{"formula": "AuSr2N", "sg": "R3m", "xc": "r²SCAN", "heat of formation [eV per atom]": -0.76}
{"formula": "CaBa2GeTe4", "sg": "P2/m", "xc": "SevenNet-l3i5 (machine-learned potential)", "G_Hill [GPa]": 16.94, "Hill Young's modulus E_H [GPa]": 43.04, "Poisson's ratio (Voigt–Reuss–Hill average)": 0.270, "longitudinal wave velocity of the polycrystalline aggregate [km/s]": 3.268, "polycrystalline shear wave velocity [km/s]": 1.834, "elastic-constant Debye temperature T_D [K]": 182.4}
{"formula": "WP2", "sg": "Cmc21", "case": "-1% biaxial strain in the (001) plane", "xc": "PET-OMAD-S (machine-learned potential)", "V/N [Å³/atom]": 14.3, "measured": "unstrained WP2 (Cmc21): volume 14.64 Å³/atom (diffraction)"}
{"formula": "MgCdZn2Te4", "sg": "Amm2", "xc": "GGA-PBEsol", "wavenumber of the lowest-lying optical phonon at the Brillouin zone centre (negative if imaginary) [cm-1]": 34.06}
{"formula": "beta-zirconium monosilicide", "xc": "vdW-DF2", "DOS within ~0.2 eV of E_F [states/eV per atom]": 0.311}
{"formula": "Ru4AlTa", "sg": "F-43m", "xc": "PBEsol+DMFT", "largest long-lived d-shell local moment in the paramagnetic state [Bohr magnetons]": 0.158, "largest instantaneous d-shell magnetic moment [Bohr magnetons]": 1.556, "quasi-particle mass in units of the bare band mass": 1.198}
{"formula": "TiZrGe", "sg": "I4/mmm", "xc": "GGA-PBEsol", "wavenumber of the lowest-lying optical phonon at the Brillouin zone centre (negative if imaginary) [cm-1]": 115.6}
{"formula": "HgZn3S3Te", "sg": "R3m", "case": "-0.8% uniaxial strain along [1-100]", "xc": "HSE", "energy difference ΔE with respect to the unstrained lattice [meV/atom]": 0.316, "uniaxial normal stress (compression negative) [GPa]": -0.586}
{"formula": "Hf2AlSi2", "sg": "Immm", "case": "+0.8% biaxial strain in the (010) plane", "xc": "r²SCAN", "V/N [Å³/atom]": 16.7}
{"formula": "SnTaTiSe6", "sg": "P3m1", "xc": "DFT-LDA", "heat of formation [eV per atom]": -0.74}
{"formula": "GaAlIn2N3As", "sg": "Cm", "xc": "GGA-PBEsol", "theoretical E_gap [eV]": 0.00}
{"formula": "SnTe2 (tin ditelluride)", "sg": "P6_3/mmc", "xc": "vdW-DF3-opt2", "V/N [Å³/atom]": 31.3}